Simulation summary

DFT (LDA) run on SnPtS₄ (tin platinum sulfide) (space group P3̄m1, No. 164) finished: hole mass (harmonic mean over directions) = 1.371 m_e, shear modulus (Hill average) = 34.06 GPa, Young's modulus (Hill average) = 85.70 GPa, elastic constant C11 = 181.3 GPa, elastic constant C12 = 58.31 GPa
DFT-PBE run on thiospinel Sc₂MnS₄, under uniaxial strain of -1.6% in the [001] direction finished: volume = 21.2 Å³ per atom [measured: unstrained Sc2MnS4 (Fd-3m): volume 21.30 Å³/atom (diffraction)]